ordered Si₀.₅Ge₀.₅ (space group P3m1), +3.6% (0001) biaxial strain, out-of-plane dimension fixed | PBEsol (remark: without LO-TO splitting) | highest-frequency Γ mode without LO–TO splitting 432 cm^-1; vs lab value: Si0.5Ge0.5 (diamond-type random alloy, Fd-3m): highest zone-centre phonon 490 cm⁻¹ (film, 300 K, Raman scattering)